DFT results

At the DFT (LDA) level, hexagonal ZnSe (uniaxial strain ∥ [0001]: +1.6%) shows a mean atomic volume of 21.8 Å3/atom. Experimentally, unstrained ZnSe (P63mc) has a volume of 22.39 Å³/atom (diffraction). At the r²SCAN+rVV10 level, WReS2Se2 (P-6m2) (under biaxial strain of +2.25% in the (0001) plane, other dimensions fixed) shows a D(E) averaged from about 0.2 eV below to about 0.2 eV above E_F of 0.612 states/eV per atom, an energy relative to the unstrained structure of 10.48 meV/atom and a mean biaxial stress (tension positive) of 3.391 GPa. At the MACE-MPA-0 (machine-learned potential) level, SnSi3O8 (P2/m) (+0.8% biaxial strain in the (001) plane) shows a mean atomic volume of 9.2 Å3/atom. According to TPSS, Nb2O5 (I4/mmm) has a calculated E_g of 1.12 eV. Experiment gives Nb2O5 (phase not stated) a band gap of 3.4 eV (n-type). According to DFT (r2SCAN), Cu3AgBr4 (P-43m) has a density of 5.262 g/cm³, an avg. NN distance r_NN of 2.489 angstrom, a lattice parameter along the a axis of 5.799 angstrom and a ⟨d⟩ from the Br site to its 4 NNs of 2.515 angstrom. At the EAM (force field) level, L12 Au3Ni shows a bulk elastic modulus of 164 GPa. At the PBE+D3(BJ) level, SeS (C2) (C2 configuration, 100% heteroatomic pairs) shows a lattice parameter along the a axis of 11.95 angstrom, a density of 3.928 g/cm³, an avg. NN distance r_NN of 2.266 angstrom and a cell angle beta (conventional cell) of 126.6 deg. Experimentally, SeS (phase not stated) has a density of 3.1 g/cm³. According to PBE0@PBE, HfSnO4 (Cmmm) (+1.6% biaxial strain in the (001) plane) has a calculated E_g of 4.77 eV. According to PET-OMAD-S (machine-learned potential), NaAgCl2 (Amm2) has a bulk elastic modulus of 33 GPa. At the PBE+U level, Cd2Cr2O5 (Ima2) shows a mean atomic volume of 12.7 Å3/atom. At the DFT (PBEsol) level, ScMn2SbO6 (Fm-3m) (remark: not the ground state) shows a calculated E_g of 0.70 eV. At the DFT (PBE) level, Fe6PtNi5 (P4/mmm) shows a calculated E_g of 0.00 eV. At the SevenNet-0 (machine-learned potential) level, TaNbP2 (Pc) (+0.75% biaxial strain in the (001) plane) shows an energy relative to the unstrained structure of 1.771 meV/atom and a mean biaxial stress (tension positive) of 2.348 GPa. According to PET-OMAD-S (machine-learned potential), Ag2Hg (I4/mmm) (remark: without LO-TO splitting) has a highest phonon wavenumber at q = 0 (without LO–TO splitting) of 145 cm⁻¹. According to DFT (PBEsol), ordered W0.75Mo0.25Si2 (P2/m) (uniaxial strain ∥ [001]: +1.6%) has a D(E) averaged from about 0.4 eV below to about 0.4 eV above E_F of 0.129 states/eV per atom, an energy relative to the unstrained structure of 4.830 meV/atom and a uniaxial stress (tension positive) of 7.131 GPa. At the DFT (PBEsol) level, rutile GeO2 (P4_2/mnm) shows a mean atomic volume of 9.5 Å3/atom. Experiment gives GeO2 (P42/mnm) a volume of 9.21 Å³/atom (diffraction). At the PET-OMat-S+D3(BJ) (machine-learned potential) level, In2TeSe (Cm) shows a ΔE_f of -0.38 eV/atom. According to HSE06+D3(BJ), ordered In0.4Ga0.6As (Imm2) (under biaxial strain of -2.4% in the (001) plane) has a calculated minimum direct band gap of 0.927 eV. Measurements on In0.4Ga0.6As (alloy, F-43m) find a band gap of 0.9 eV (polycrystal, direct, n-type, extrapolated to 0 K, optical absorption). At the GFN1-xTB (tight binding) level, In4GaAlN6 (P3m1) (uniaxial strain ∥ [11-20]: -1%) shows a mean atomic volume of 15.6 Å3/atom. At the PBE+D3(BJ) level, In2Ga2Se3Te (P3m1) (+1.5% biaxial strain in the (0001) plane) shows an energy relative to the unstrained structure of 2.695 meV/atom and a mean biaxial stress (tension positive) of 1.036 GPa. According to DFT (PBEsol), monoclinic ZrO2 (uniaxial strain ∥ [001]: +2%) has an energy relative to the unstrained structure of 2.500 meV/atom and a uniaxial stress (tension positive) of 3.915 GPa. According to PBE+D3(BJ), NbW3S8 (Pmm2) (under biaxial strain of -0.5% in the (010) plane) has a mean atomic volume of 17.5 Å3/atom. At the DFT (LDA) level, Ta2O5 (Cm) (+1.5% shear strain between [001] and [010]) shows a m_h* (harmonic average over directions) of 2.234 m0, an energy relative to the unstrained structure of 0.583 meV/atom and a shear stress component of 1.000 GPa. According to DFT (LDA), MnZn5O6 (P3m1) (uniaxial strain ∥ [11-20]: +3%) has a net magnetic moment μ of 0.41 μ_B/atom. According to DFT (PBEsol), ordered Hf0.25Zr0.75O2 (Pmm2) (+2.4% axial strain along [001] at fixed cross-section) has an energy relative to the unstrained structure of 5.285 meV/atom and a uniaxial stress (tension positive) of 6.722 GPa. At the DFT (LDA) level, a sheet of InGaSSe (+1% biaxial strain in its plane) shows a m_h* (harmonic average over directions) of 0.278 m0, an energy relative to the unstrained structure of 1.631 meV/atom and a mean in-plane stress (σ_xx + σ_yy)/2 (negative in compression) of 0.822 N/m. According to DFT (PBEsol), MnHgTe2 (R3m) (remark: not the ground state) has a lattice parameter along the a axis of 4.529 angstrom, a cell length c of 21.76 angstrom, a density of 6.583 g/cm³ and an avg. NN distance r_NN of 2.717 angstrom. At the DFT (PBE) level, CuInS2 (P3m1) (remark: doubtful: it includes the strain energy of another functional's geometry) shows a ΔE_f of -0.41 eV/atom. In the lab, CuInS2 (I-42d) shows a formation enthalpy of -222 kJ/mol (give or take 0.034, from 902 to 1,110 K, by Knudsen-cell mass spectrometry). According to DFT (PBEsol), Li7VO6 (R3) has a m_h* (harmonic average over directions) of 1.074 m0, a G_VRH of 51.78 GPa, an E_Hill of 132.4 GPa, a C11 of 160.9 GPa and a C12 of 76.96 GPa. At the GW (G0W0 from PBE) level, AlBAs2 (P-4m2) shows a calculated E_g of 1.32 eV. According to DFT (PBE), ordered In0.5Al0.5P (R3m) has a m_h* (harmonic average over directions) of 0.298 m0. According to DFT (r2SCAN), Pb2FeNbO6 (P4/mmm) (under biaxial strain of -0.8% in the (001) plane) has a lattice parameter along the a axis of 3.954 angstrom, a cell length c of 8.142 angstrom, a density of 8.596 g/cm³, an avg. NN distance r_NN of 2.114 angstrom, a shortest Fe–neighbor distance in the first coordination shell of 1.977 angstrom and a distance from Fe to its farthest first-shell neighbor of 2.088 angstrom. Experiment gives unstrained PbNb0.5Fe0.5O3 (alloy, rhombohedral perovskite, R3m) a density of 8.47 g/cm³ (ceramic, 298 K, X-ray density, X-ray diffraction).